DFT results

At the WC level, lead on the gallium site in a sheet of InGaSeTe (1 in 9) shows a theoretical widest band gap in the vicinity of the Fermi level of 0.376 eV and a theoretical gap between the highest occupied and lowest unoccupied levels of 0.000 eV.

At the HSE06 level, gallium on the silicon site in La2Si3O9 (No. 176) (1 in 6) shows a theoretical widest band gap in the vicinity of the Fermi level of 5.691 eV, a theoretical gap between the highest occupied and lowest unoccupied levels of 0.197 eV, a total spin magnetic moment of the cell of 1 μB and a largest on-site spin moment of 0.185 μB.

At the HSE06 level, a neutral silicon vacancy (4-fold site) in ordered Sn0.25Si0.75O2 (No. 71) (36-atom cell) (remark: doubtful) shows a theoretical widest band gap in the vicinity of the Fermi level of 2.096 eV and a total spin magnetic moment of the cell of 4 μB.

At the GFN1-xTB (tight binding) level, WMoS2Se2 (No. 156) (remark: doubtful: it relaxed to a cell whose proportions differ from the given one's by over 8%) shows a theoretical widest band gap in the vicinity of the Fermi level of 0.420 eV and a theoretical gap between the highest occupied and lowest unoccupied levels of 0.420 eV. Measurements on WMoS2Se2 (alloy, P63/mmc) find an optical gap of 1.74 eV (nanostructure, UV-Vis absorbance).

According to r2SCAN, a neutral zirconium vacancy (next to 2 S and 4 Se) in a sheet of ZrSSe (36-atom cell) has a theoretical widest band gap in the vicinity of the Fermi level of 1.159 eV and a theoretical gap between the highest occupied and lowest unoccupied levels of 1.159 eV.

According to PBE+D3, a neutral silver vacancy (site 2 of 2) in silver indium bismuth oxide (Ag3In2BiO6) (No. 12) (36-atom cell) has a theoretical widest band gap in the vicinity of the Fermi level of 1.839 eV and a theoretical gap between the highest occupied and lowest unoccupied levels of 0.000 eV.

According to PBE0@PBE, rocksalt ZnO has a theoretical widest band gap in the vicinity of the Fermi level of 3.465 eV and a theoretical gap between the highest occupied and lowest unoccupied levels of 3.465 eV. In experiments on ZnO (phase not stated), the band gap is 3.37 eV (intrinsic ZnO).

According to HSE06@PBE, In3GaSe3S (No. 156) has a theoretical widest band gap in the vicinity of the Fermi level of 1.045 eV and a theoretical gap between the highest occupied and lowest unoccupied levels of 1.045 eV.